| Compound | Space group | Case | Functional | Remark | Result | measured |
|---|---|---|---|---|---|---|
| ZrSnSe4 | - | 2D slab, in-plane uniaxial ε = +1.2%, ⊥ shortest lattice translation | DFT (PBE) | - | calculated band gap 0.00 eV | - |
| simple cubic germanium | - | - | SCAN | - | elastic constant C44 15.06 GPa | - |
| gallium(III) nitride (GaN) | - | +1.5% equibiaxial strain in (0001), other strain components zero | DFT (PBE) | - | hole mass (harmonic mean over directions) 0.343 m_e; energy relative to the unstrained cell 6.964 meV/atom; mean in-plane stress, positive in tension 6.097 GPa | unstrained GaN (wurtzite, P63mc): hole mass = 0.8 m_e (approximate) |
| W4SSe6Te | Cm | - | rev-vdW-DF2 | - | hole mass (harmonic mean over directions) 0.988 m_e | - |
| monoclinic nickel thiophosphate (NiPS3) | C2/m | (001) biaxial strain, ε = +0.5% | r2SCAN+rVV10 | - | net magnetic moment 0.00 μB per atom | - |
| rhombohedral ordered In0.8Al0.2P | R3m | lattice parameters set to In4AlAs5 values | DFT (PBE) | doubtful: the gap is so narrow that the bands may be crossed or inverted | calculated smallest direct gap 0.144 eV | In0.8Al0.2P (P63mc): band gap = 1.8 eV (nanostructure, 300 K, broad cathodoluminescence peak assigned to the shell) |
| orthorhombic ordered Sn0.2Si0.3Ge0.5 | Imm2 | - | DFT (PBE) | - | volume 24.8 Å³ per atom | - |
| orthorhombic HCrO2 | Cmcm | - | PBE+U | - | largest spin moment on one atom 2.903 μB | - |
| GeSiO4 | Cmmm | +1.5% biaxial strain in the (001) plane, other dimensions held | DFT (PBE) | - | lowest optical phonon at the zone centre (negative if imaginary) 188.2 cm⁻¹ | - |
| arsenopyrite (iron sulfarsenide) | - | - | DFT (PBEsol) | - | lattice constant a 5.672 Å; lattice constant b 5.605 Å; lattice constant c 5.696 Å; density 6.449 g/cm³; mean distance to the nearest neighbour 2.231 Å; β of the conventional cell 112.2 ° | a = 5.761, b = 5.684, c = 5.767 Å (single crystal, 298 K, single-crystal X-ray diffraction, on the paper's own axes), density = 6.1 g/cm³ (arsenopyrite) |
| CSi5 | Imm2 | - | PET-OMat-S (machine-learned potential) | - | volume 16.5 Å³ per atom | - |
| monoclinic ordered HgS0.25Se0.5Te0.25 | Pm | - | PET-MAD-S 1.6 (machine-learned potential) | without LO-TO splitting | highest zone-center phonon frequency 239 cm⁻¹ | - |
| tetragonal TiTaCo6 | P4/mmm | under uniaxial strain of +2.4% in the [100] direction | SCAN | - | density of states within about 0.2 eV of the Fermi level 0.692 states/eV per atom | - |
| GeSi9 | R3m | -0.8% uniaxial strain along [0001] | DFT (PBEsol) | - | energy relative to the unstrained cell 0.681 meV/atom; uniaxial stress, positive in tension -1.357 GPa | - |
| NbWS2Te2 | - | 2D slab, in-plane ε_xx = ε_yy = -1% | MS2 | - | density of states within about 0.2 eV of the Fermi level 0.676 states/eV per atom | - |
| trigonal Ti2ZrCN2 | P3m1 | under uniaxial strain of +2% in the [1-100] direction | PET-OMat-S (machine-learned potential) | - | energy relative to the unstrained cell 4.920 meV/atom; uniaxial stress, positive in tension 7.244 GPa | - |
| orthorhombic Ge2N2O | Cmc21 | - | DFT (PBEsol) | - | density 4.500 g/cm³; lattice constant a 9.375 Å; lattice constant b 5.795 Å; lattice constant c 5.142 Å | a = 9.312, b = 5.755, c = 5.105 Å (time-of-flight neutron diffraction, on the paper's own axes) |
| trigonal AlBN2 | P3m1 | - | DFT (PBE) | - | mean electron effective mass 0.50 electron masses | - |
| triclinic CuMnO2 | P-1 | - | DFT (PBEsol) | - | hole mass (harmonic mean over directions) 1.607 m_e; largest spin moment on one atom 3.474 μB | ordered moment = 3.03 μB (triclinic low-temperature crednerite (C-1 setting), for Mn, 4 K, neutron powder diffraction) |
| tetragonal CdSbAlS4 | I-4 | - | DFT (PBEsol) | - | mean electron effective mass 0.47 electron masses | - |
| orthorhombic gallium(III) phosphide (GaP) | Fmm2 | - | optB88-vdW | - | lowest optical phonon at the zone centre (negative if imaginary) -167.2 cm⁻¹ | - |
| orthorhombic EuNi2Ga | Pnma | - | PBE+U | - | largest spin moment on one atom 6.720 μB | - |
| rhombohedral Mg2AsBr | R3m | - | PBE+D3(BJ) | without LO-TO splitting | highest zone-center phonon frequency 340 cm⁻¹ | - |
| rhombohedral Zr5Al2C3 | R-3m | under uniaxial strain of +3% in the [11-20] direction | r2SCAN meta-GGA | - | density of states within about 0.2 eV of the Fermi level 0.279 states/eV per atom; energy relative to the unstrained cell 12.27 meV/atom; uniaxial stress, positive in tension 7.693 GPa | - |
| rhombohedral AgBiSeTe | R3m | (11-20) biaxial strain, ε = +2.4% | rSCAN | - | hole mass (harmonic mean over directions) 0.308 m_e | - |
| tetragonal ZrVN2 | P4/mmm | under uniaxial strain of +0.75% in the [110] direction | CHGNet 0.3.0 (machine-learned potential) | - | energy relative to the unstrained cell 0.352 meV/atom; uniaxial stress, positive in tension 1.531 GPa | - |
| rhombohedral K4CrPtF12 | R-3m | - | r2SCAN meta-GGA | doubtful | density of states within about 0.4 eV of the Fermi level 0.209 states/eV per atom; spin polarisation near the Fermi level 89.68 % | - |
| cubic Li2ZnAl | Fm-3m | - | PET-MAD-S 1.6 (machine-learned potential) | without LO-TO splitting | highest zone-center phonon frequency 412 cm⁻¹ | - |
| rhombohedral Ga6AlP4As3 | R3m | - | GFN1-xTB (tight binding) | - | shear modulus (Hill average) 35.32 GPa; Young's modulus (Hill average) 89.42 GPa; elastic constant C11 117.2 GPa; elastic constant C12 40.54 GPa; elastic constant C13 33.47 GPa; elastic constant C33 123.9 GPa | - |
| rhombohedral MoTi4V2N7 | R3m | - | rVV10 | doubtful: it includes the strain energy of another functional's geometry | formation energy -1.33 eV per atom | - |
| CaZrIr6Si4 | P6/mmm | - | DFT (PBE) | - | lattice constant a 5.500 Å; lattice constant c 7.415 Å; density 11.94 g/cm³; mean distance to the nearest neighbour 2.551 Å; shortest distance from Si to its first shell of neighbours 2.416 Å; longest distance from Si to its first shell of neighbours 2.466 Å | - |
| monoclinic TiRu2IrO8 | P2/m | under uniaxial strain of +0.8% in the [100] direction | DFT (PBE) | - | longest distance from Ru to its first shell of neighbours 1.999 Å; mean transverse strain -0.320 % | - |